Calculated properties

* calcium gold oxide (Ca$_{5}$Au$_{2}$O$_{8}$) in I4/mmm, tetragonal: r2SCAN conduction-band effective mass 0.54 m₀
* MoSbF$_{6}$ in R$\bar{3}$, rhombohedral: PBEsol0 (remark: doubtful: it relaxed to a cell whose proportions differ from the given one's by over 8%) largest local spin magnetic moment μ$_{spin}$ 1.982 μ_B
* 2H-Ge, -2% uniaxial deformation along [1$\bar{1}$00]: PBEsol (remark: without LO-TO splitting) highest phonon wavenumber at q = 0 (without LO–TO splitting) 293 cm^-1 [experiment: unstrained Ge (4-layer polytype, P63/mmc): highest zone-centre phonon 299 cm⁻¹ (powder, Raman)]
* sodium lithium cadmium oxide (NaLiCdO$_{2}$) in C2/m, monoclinic, +1.5% isotropic strain within the (001) plane: PBEsol calculated smallest direct gap 1.034 eV
* NbSiAs in P4/nmm, tetragonal, -3% isotropic strain within the (110) plane: r2SCAN λ 0.181, 300 K electron mean free path 13.86 nm
* CaSnF6 in P312: GW (G0W0 from PBE) calculated electronic band gap 9.8 eV
* intermetallic TaVSn$_{2}$ in I4mm, tetragonal: PET-OMAD-S (machine-learned potential) C$_{44}$ 36.06 GPa, Poisson's ratio (Hill) 0.317, longitudinal sound speed in the polycrystalline material 3.978 km/s, S-wave velocity of the polycrystalline material 2.061 km/s, Debye characteristic temperature from elastic data 251.0 K
* lanthanum yttrium silver telluride (LaY$_{3}$Ag$_{4}$Te$_{8}$) in P1, triclinic: PBEsol longitudinal sound speed in the polycrystalline material 3.281 km/s, S-wave velocity of the polycrystalline material 1.749 km/s, Debye characteristic temperature from elastic data 189.4 K
* intermetallic RuNiGaAl in Pmmm, orthorhombic: PET-OMat-S (machine-learned potential) lowest Γ-point phonon frequency excluding acoustic modes (imaginary reported as negative) 133.3 cm^-1
* SrCO$_{3}$ in R3m, rhombohedral, uniaxial [1$\bar{1}$00] strain of +2%, laterally clamped: HSE12s calculated electronic band gap 6.6 eV
* CaPb$_{2}$Br$_{5}$Cl in Cm, monoclinic: r2SCAN lowest Γ-point phonon frequency excluding acoustic modes (imaginary reported as negative) 28.01 cm^-1, mean high-frequency relative permittivity 3.907, orientationally averaged refractive index in the long-wavelength limit 1.977
* intermetallic MgAl$_{8}$ in I4/mmm, tetragonal: HSE12s cell volume per atom 17 Å3/atom
* barium silver gold arsenide (Ba$_{2}$AgAuAs$_{2}$) in P$\bar{6}$m2, hexagonal: PET-OMat-S (machine-learned potential) lowest Γ-point phonon frequency excluding acoustic modes (imaginary reported as negative) 52.25 cm^-1
* intermetallic TiNiCo$_{4}$ in F$\bar{4}$3m, cubic: PBEsol+SOC DOS near E$_{F}$ (about ±0.2 eV) 1.541 states/eV per atom, largest local spin magnetic moment μ$_{spin}$ 1.391 μ_B, largest single-atom μ$_{orb}$ (magnitude) 0.074 μ_B
* Au2HPS4 in P1: HSE06 calculated smallest direct gap 3.188 eV
* ordered ScGa$_{0.5}$Al$_{1.5}$ in R$\bar{3}$m, rhombohedral: BEEF-vdW cell volume per atom 18 Å3/atom
* lead cadmium telluride (Pb$_{3}$CdTe$_{4}$) in Cmmm, orthorhombic: PBEsol lowest Γ-point phonon frequency excluding acoustic modes (imaginary reported as negative) 21.34 cm^-1
* Be$_{3}$ZnS$_{2}$Se$_{2}$ in R3m, rhombohedral, -1.5% isotropic strain within the (0001) plane: HSE06 calculated electronic band gap 2.5 eV
* cesium gold hydride (Cs$_{2}$AuH) in R$\bar{3}$m, rhombohedral: MS1 E$_{f}$ -0.2 eV/atom
* manganese tin oxide (Mn$_{2}$SnO$_{4}$) in Cmmm, orthorhombic: r2SCAN largest local spin magnetic moment μ$_{spin}$ 4.403 μ_B
* CrB-type YGe, -2.4% uniaxial deformation along [100]: PBEsol (remark: without LO-TO splitting) highest phonon wavenumber at q = 0 (without LO–TO splitting) 215 cm^-1
* HRhTe2 in Pmn21: HSE06+D3(BJ) cell volume per atom 20 Å3/atom
* TiWAl in Fmm2: r2SCAN+SOC calculated electronic band gap 0.0 eV
* ordered Ge$_{0.375}$Si$_{0.625}$ in P$\bar{4}$3m, cubic: r2SCAN calculated smallest direct gap 0.699 eV